Calculated properties

Calculations on Mn4SnSe8 (R-3m) (spins alternating (10-10) planes) with DFT-HSE06 yield a calculated bandgap energy of 0.00 eV.

Calculations on orthorhombic FeScC2 (#38) (-0.8% (001) biaxial strain) with PBEsol+DMFT yield a calculated bandgap energy of 0.00 eV.

Calculations on orthorhombic IrNbSi (#62) with r²SCAN+SOC yield a calculated bandgap energy of 0.00 eV.

Calculations on monoclinic Pb4Cs4I3Cl9 (#6) (+2% (100) biaxial strain) with DFT-HSE06 yield a calculated bandgap energy of 3.43 eV.

With evGW0@r²SCAN, we obtain for monoclinic In4CdSe7 (#15) (in the unit cell of CdGa4Se7) a calculated bandgap energy of 1.43 eV.

With DFT (LDA), we obtain for triclinic SrPS4 (#2) a calculated bandgap energy of 1.86 eV.

With r²SCAN+D3(BJ), we obtain for rhombohedral TaS2 (#166) (-3% uniaxial deformation along [11-20], cell otherwise fixed) a calculated bandgap energy of 0.00 eV.

Calculations on tetragonal HfAgBaKS4 (#112) with PBEsol0 yield a calculated bandgap energy of 3.24 eV.

With DFT-PBEsol, we obtain for tetragonal Zr2Sr2N5 (#123) a calculated bandgap energy of 0.00 eV.

Calculations on rhombohedral graphite (C) (ε_[0001] = -1%, uniaxial) with DFT-PBEsol yield a calculated bandgap energy of 0.00 eV. In the lab, unstrained C (phase not stated) shows a band gap of 5.4 eV.

Calculations on orthorhombic CrSCl (#59) (+1% (001) biaxial strain) with DFT-HSE06 (remark: doubtful) yield a calculated bandgap energy of 1.70 eV.

Calculations on SiGeO4 (P21) with DFT-HSE06 yield a calculated bandgap energy of 5.89 eV.

Calculations on orthorhombic HgCu2GeSe3Te (#39) with DFT-PBEsol yield a calculated bandgap energy of 0.00 eV.

With DFT-HSE06, we obtain for orthorhombic VTe (#63) (ε_[100] = +1.2%, uniaxial) a calculated bandgap energy of 0.27 eV.

With DFT-PBEsol, we obtain for orthorhombic AlLiSe2 (#43) a calculated bandgap energy of 2.90 eV. In experiments on AlLiSe2 (Pna21), the band gap is 3.6 eV (powder, optical band gap).

Calculations on A15 AuV3 with SCAN yield a calculated bandgap energy of 0.00 eV. In the lab, it shows a band gap of 0 eV (A15, a metal, no gap).